First-principles data

## Sn2AsBr (Pmn2_1), 2D sheet, 1L
rev-vdW-DF2 results
theoretical direct band gap: 0.920 eV

## CuPt-ordered Ga0.5Al0.5As (R3m), (11-20) surface, 8.0 Å thin film
GGA-PBE results
theoretical direct band gap: 1.481 eV

## indium gallium sulfide InGaS3 (R3c)
GGA-PBEsol results
theoretical direct band gap: 0.521 eV
experimental value: InGaS3 (P61): band gap = 2.73 eV (imaging spectroscopic ellipsometry)

## magnesium mercury telluride MgHg2Te3 (I-4m2)
LAK results
theoretical direct band gap: 0.516 eV

## Bi2Sb2SeTe5 (C2/m), 2D sheet, 2L
HSE06@PBE results
theoretical direct band gap: 0.648 eV

## tin disulfide (SnS2) (I-42d), (110) surface, 10.8 Å thin film
PBE0@PBE results
theoretical direct band gap: 3.282 eV
experimental value: bulk SnS2 (CdI2 type (C6), P-3m1): smallest direct gap = 2.88 eV (direct transition, optical absorption)

## ordered GaTe0.5Se0.5 (Cm)
PBE0@PBE results
theoretical direct band gap: 2.378 eV
experimental value: GaTe0.5Se0.5 (alloy, monoclinic, C2/m): band gap = 1.8 eV (nanostructure, photoluminescence)

## WSeTe (P6_3mc), 2D sheet, 3L
GGA-PBE results
theoretical direct band gap: 0.220 eV

## beryllium zinc sulfide BeZn2S3 (P3m1), (11-20) surface, 3.7 Å thin film
r²SCAN results
theoretical direct band gap: 3.945 eV

## A-type Y2O3 (P-3m1), (0001) surface, 11.6 Å film
HSE06@PBE results
theoretical direct band gap: 5.969 eV
experimental value: bulk Y2O3 (cubic, Ia-3): band gap = 5.6 eV

## ordered Sn0.5Si0.5O2 (I-4), (100) surface, 7.9 Å thin film
HSE06@PBE results
theoretical direct band gap: 4.902 eV

## CaAl2Si2-type BaCd2As2 (P-3m1), (10-11) surface, 13.9 Å film
r²SCAN results
theoretical direct band gap: 0.739 eV
experimental value: bulk BaCd2As2 (CaAl2Si2-type trigonal, P-3m1): band gap = 0.4 eV (ceramic, four-probe electrical resistivity versus temperature)

## yttrium scandium nitride YScN2 (C2/m)
GGA-PBE results
remark: doubtful: the gap is so narrow that the bands may be crossed or inverted
theoretical direct band gap: 0.674 eV

## ordered Hf0.5Zr0.5O2 (P2_1/c), (001) surface, 10.7 Å thin film
GGA-PBE results
theoretical direct band gap: 3.609 eV

## yttrium(III) selenide (Y2Se3) (R-3m), 2D sheet, 3L
r²SCAN results
theoretical direct band gap: 2.627 eV

## Na2BiSbO4 (C2)
GGA-PBE results
theoretical direct band gap: 1.202 eV

## gallium aluminum phosphide GaAl2P3 (P3m1), (11-20) surface, 7.7 Å thin film
HSE06@PBE results
theoretical direct band gap: 2.269 eV

## CdBe4S3Se2 (R3m)
HSE06 results
theoretical direct band gap: 3.159 eV

## WMoSe4 (Pmmn)
LDA (VWN) results
theoretical direct band gap: 1.163 eV
experimental value: WMoSe4 (alloy, P63/mmc): smallest direct gap = 1.56 eV (optical absorption at room temperature)

## magnesium cadmium zinc telluride MgCd2Zn2Te5 (R3m), (11-20) surface, 6.7 Å thin film
GGA-PBEsol results
theoretical direct band gap: 1.782 eV

## ordered SnS0.4Se0.6 (R-3m), (11-20) surface, 8.4 Å thin film
GGA-PBE results
theoretical direct band gap: 0.977 eV

## Al5P2As3 (I-4m2), (100) surface, 7.9 Å film
r²SCAN results
theoretical direct band gap: 1.995 eV

## α-germanium selenide (Pnma)
HSE06@PBE results
theoretical direct band gap: 1.505 eV
experimental value: smallest direct gap = 1.15 eV (single crystal, room-temperature absorption)

## copper indium telluride (CuInTe2) (I-42d), (110) surface, 8.7 Å thin film
GGA-PBEsol results
theoretical direct band gap: 0.801 eV
experimental value: bulk CuInTe2 (chalcopyrite, I-42d): band gap = 0.95 eV (298 K)

## indium gallium selenide In5GaSe6 (Cm), 2D sheet, 1L
PBE+D3 results
theoretical direct band gap: 1.814 eV

## YAlN2 (P3m1)
PBE0@PBE results
theoretical direct band gap: 4.351 eV

## chalcopyrite zinc germanium phosphide (I-42d), (110) surface, 5.8 Å thin film
GLLB-SC results
theoretical direct band gap: 1.067 eV
experimental value: bulk ZnGeP2 (chalcopyrite, I-42d): smallest direct gap = 2.37 eV (300 K, A transition, pseudodirect material)

## GeO2, (101) film, about 7 Å thick
PBE0@PBE results
theoretical direct band gap: 3.551 eV

## barium silver sulfide BaAg2S2 (P-3m1)
PBE0@PBE results
theoretical direct band gap: 2.678 eV

## IrSbTe (Pca2_1), (010) surface, 12.8 Å thin film
HSE06@PBE results
theoretical direct band gap: 1.067 eV

## wurtzite zinc telluride (P6_3mc)
HSE06@PBE results
theoretical direct band gap: 2.226 eV
experimental value: ZnTe (P63mc): band gap = 2.3 eV (nanostructure, micro-photoluminescence of single nanowires at room temperature)

## In2Ga2AlAs5 (R3m), (11-20) surface, 8.4 Å film
HSEsol results
theoretical direct band gap: 1.665 eV